Simulation summary

## TaSe2 (tantalum diselenide), isolated sheet
GGA-PBEsol results
remark: doubtful
N(E) within ~0.4 eV of EF: 0.478 states/eV per atom

## C5Hf4Ta (I4/m)
GGA-PBEsol results
N(E) within ~0.4 eV of EF: 0.187 states/eV per atom

## Ta3NbSi4C8 (I-4m2), neutral Si-on-Ta antisite (site 2 of 2), 32-atom cell
r²SCAN+rVV10 results
N(E) within ~0.4 eV of EF: 0.467 states/eV per atom

## MoS2Se2Ta (P-6m2), Sb replacing Mo (Sb_Mo), ε_biaxial = -3%, strain plane (0001) in the ordered-cell basis, doping level 1/4
PW91 results
remark: doubtful
N(E) within ~0.4 eV of EF: 0.585 states/eV per atom

## Se8TaW3 (P-6m2)
PBE+D3(BJ) results
remark: doubtful
N(E) within ~0.4 eV of EF: 0.202 states/eV per atom

## NiSi2Ti (P4/mmm), Zr replacing Ti (Zr_Ti), 25% Zr doping
GGA-PBE results
N(E) within ~0.4 eV of EF: 0.486 states/eV per atom

## C3Ti2Zr (P-3m1), neutral C vacancy (V_C) (next to 6 Ti), 24-atom simulation cell
optB86b-vdW results
N(E) within ~0.4 eV of EF: 0.256 states/eV per atom

## S3SeWZr (P3m1)
GFN1-xTB (tight binding) results
remark: doubtful: it relaxed to a cell whose proportions differ from the given one's by over 8%
N(E) within ~0.4 eV of EF: 0.363 states/eV per atom

## CNbSSc (R3m), B replacing C (B_C), 25% B doping
revPBE results
N(E) within ~0.4 eV of EF: 0.397 states/eV per atom

## GeSi7W4 (Amm2), neutral H interstitial defect (H_i), 36-atom simulation cell
DFT-LDA results
N(E) within ~0.4 eV of EF: 0.158 states/eV per atom

## PtBi2 (platinum dibismuthide) (P31m), Pb replacing Bi (Pb_Bi) (site 1 of 3), 5.56% Pb doping
GGA-PBEsol results
N(E) within ~0.4 eV of EF: 0.417 states/eV per atom

## Zr3TiN4 (R-3m), Sc substituting for Zr (site 2 of 2), 1 in 12
GGA-PBE results
N(E) within ~0.4 eV of EF: 0.350 states/eV per atom

## Nb2AlC MAX phase (P63/mmc), B substituting for C, 1 in 8
GGA-PBEsol results
N(E) within ~0.4 eV of EF: 0.359 states/eV per atom

## C5MoZr4 (R-3m), Se replacing C (Se_C) (site 3 of 3), 20% Se doping
DFT-LDA results
N(E) within ~0.4 eV of EF: 0.456 states/eV per atom

## NiPdSi2 (Pmn21), neutral Si vacancy (V_Si) (site 1 of 2), 32-atom simulation cell
GGA-PBE results
N(E) within ~0.4 eV of EF: 0.275 states/eV per atom

## GeHf (P-3m1), As replacing Ge (As_Ge), 25% As doping
GGA-PBEsol results
N(E) within ~0.4 eV of EF: 0.691 states/eV per atom

## Se2TaTe2W (P3m1), As replacing Te (As_Te) (next to 3 Ta), sublattice concentration 1/8
r²SCAN+D3(BJ) results
N(E) within ~0.4 eV of EF: 0.385 states/eV per atom

## Au2In3Sn (R3m)
r2SCAN meta-GGA results
N(E) within ~0.4 eV of EF: 0.350 states/eV per atom

## Li2Sn5 (P4/mbm), Bi substituting for Sn (site 2 of 2), 5% Bi
DFT-LDA results
remark: doubtful
N(E) within ~0.4 eV of EF: 0.374 states/eV per atom

## Co2FeNi (Cmmm)
GGA-PBEsol results
N(E) within ~0.4 eV of EF: 1.021 states/eV per atom
spin polarization near EF: -63.96 %
highest spin magnetic moment among all atomic sites: 2.597 μB

## Mn2AlB2 MAB phase (Cmmm)
vdW-DF-cx results
N(E) within ~0.4 eV of EF: 0.584 states/eV per atom
spin polarization near EF: 15.61 %
highest spin magnetic moment among all atomic sites: 0.349 μB
measured: ordered moment = 0.71 μB (for Mn, 1.6 K, neutron powder diffraction)

## NbS2Se2W (P-6m2), neutral Se vacancy (V_Se), 24-atom simulation cell
PBE+D3(BJ) results
remark: doubtful
N(E) within ~0.4 eV of EF: 0.453 states/eV per atom

## LaB4C2 (Amm2), neutral La vacancy, 28-atom cell
revPBE results
N(E) within ~0.4 eV of EF: 0.064 states/eV per atom

## C15 V2Zr (Fd-3m)
SCAN results
N(E) within ~0.4 eV of EF: 1.773 states/eV per atom